Calculated properties

Compound  Symmetry  Theory  Mean atomic volume [Å³/atom]  expt.
Ni4N  Pm-3m, No. 221  DFT (r2SCAN)  10  -
zinc-blende CdSe  -  bond-order (force field)  28  CdSe (P63mc): volume 28.05 Å³/atom (diffraction)